Task: estimate the HSE06+D3 result for CsCl-type YRh.
Answer: E_f -1.07 eV atom⁻¹
In experiments on it, the formation enthalpy is -152 kJ/mol, or -0.789 eV/atom (298 K, high temperature calorimetry).

Task: estimate the r²SCAN+rVV10 result for C14 TaFe2.
Answer: E_f -0.09 eV atom⁻¹
Experiment gives it a formation enthalpy of -13.8 kcal/mol, or -0.199 eV/atom (298 K).

Q: What does vdW-DF2 give for RbSn2Br5 (I4/mcm)?
A: The length of lattice vector a is 8.799 Å and the c-axis lattice parameter is 14.920 Å.
Experiment gives RbSn2Br5 (I4/mcm) a = 8.433, c = 14.735 Å (tetragonal, (NH4)Pb2Br5 type, 295 K, neutron powder diffraction).

Task: estimate the r²SCAN0 result for layered perovskite distrontium ruthenate.
Answer: C33 276 GPa, C44 66.1 GPa and C66 62.0 GPa
In the lab, it shows a C33 of 257.2 GPa (tetragonal layered perovskite, single crystal, 4 K, resonant ultrasound spectroscopy), a C44 of 69.5 GPa (tetragonal layered perovskite, single crystal, 4 K, resonant ultrasound spectroscopy) and a C66 of 65.5 GPa (tetragonal layered perovskite, single crystal, 4 K, resonant ultrasound spectroscopy).

Task: estimate the PBE+D3 result for spinel LiTi2O4 (Fd-3m).
Answer: v_L 7.78 km/s, transverse sound velocity 4.25 km/s and Debye characteristic temperature 641 K
Experiment gives it a Debye temperature of 700 K (normal spinel, ceramic, 0 K, calorimetric, heat-pulse calorimetry).

Task: estimate the G0W0 from r²SCAN result for TlPbI3 (Cmcm) (on the r2SCAN+rVV10 structure).
Answer: calculated bandgap 3.39 eV
Measurements on it find a band gap of 2.3 eV.

Task: estimate the vdW-DF3-opt2 result for haydeeite (Cu3Mg(OH)6Cl2).
Answer: v_L 4.98 km/s, transverse sound velocity 2.83 km/s and Debye characteristic temperature 420 K

Task: estimate the PBEsol result for Rh2TiSn (I4/mmm).
Answer: E_f -0.76 eV atom⁻¹

Task: estimate the r²SCAN0 result for HfGeO4 (I41/a).
Answer: calculated E_g^dir 7.75 eV

Task: estimate the HSEsol result for danburite (CaSi2B2O8) (remark: of the electrons alone, at long wavelengths).
Answer: optical refractive index 1.63 and birefringence Δn 0.00498
In experiments on it, the refractive index is 1.633 (danburite, at 589 nm) and the size of the birefringence is 0.006 (danburite, single crystal, at 589 nm, approximate, yellow natural gem).

Task: estimate the r²SCAN, corrected for spin-orbit coupling result for RbAuCl4 (C2/c).
Answer: calculated bandgap 2.16 eV
Experiment gives it an optical gap of 2.37 eV (layered ABX4 type, monoclinic, powder absorption spectroscopy).

Task: estimate the optB88-vdW result for ytterbium(II) chloride (Pbca).
Answer: E_f -2.54 eV atom⁻¹
Experiment gives it a formation enthalpy of -191.1 kcal/mol (298 K).

Task: estimate the revPBE+D3 result for rutile zinc difluoride (P42/mnm).
Answer: bulk modulus B 97 GPa
Experiment gives it a bulk modulus of 105.2 GPa (adiabatic).

Task: estimate the vdW-DF-cx result for xenotime terbium orthophosphate.
Answer: E_f -3.14 eV atom⁻¹
In experiments on TbPO4 (I41/amd), the formation enthalpy is -1969 kJ/mol (powder, 298.15 K, oxide-melt solution calorimetry).

Q: What does rVV10 give for cubic Laves phase lanthanum dialuminide (Fd-3m)?
A: The bulk modulus B is 69 GPa.
In experiments on LaAl2 (Fd-3m), the bulk modulus is 69 GPa.

Task: estimate the PBE0 result for Nb3Au (Pm-3n).
Answer: length of lattice vector a 5.207 Å
Measurements on Nb3Au (Pm-3n) find a = 5.202 Å (A15).

Q: What does OFR2 give for CeN (Fm-3m)?
A: The cell volume per atom is 15.9 Å³ per atom.
Experimentally, CeN (Fm-3m) has a volume of 15.73 Å³/atom (diffraction).

Task: estimate the HSEsol result for periclase (magnesia).
Answer: calculated bandgap 6.69 eV
In the lab, it shows a band gap of 8.0 eV (probably optical gap).

Q: What does RPBE give for rutile manganese difluoride (P42/mnm) (remark: in its own antiferromagnetic order)?
A: The magnetic moment is 0.00 μB/atom.

Task: estimate the HSEsol result for chalcopyrite silver indium diselenide.
Answer: length of lattice vector a 6.083 Å and c-axis lattice parameter 11.749 Å
As measured, it has a = 6.09 Å (chalcopyrite, 300 K).

Q: What does r²SCAN give for spinel-type potassium tetracyanocadmate?
A: The E_coh is 4.88 eV atom⁻¹.

Q: What does rVV10 give for vulcanite CuTe (Pmmn)?
A: The cell volume per atom is 23.8 Å³ per atom.
In experiments on it, the volume is 22.45 Å³/atom (diffraction).

Task: estimate the r²SCAN result for 1T-TiTe2 (P-3m1).
Answer: magnetic moment 0.00 μB/atom

Q: What does HSEsol give for manganese tetraboride (P21/c)?
A: The G_iso is 286 GPa, the orientation-averaged Young's modulus is 651 GPa, the ν_iso is 0.139, the C11 is 603 GPa, the C12 is 84.8 GPa and the C13 is 119 GPa.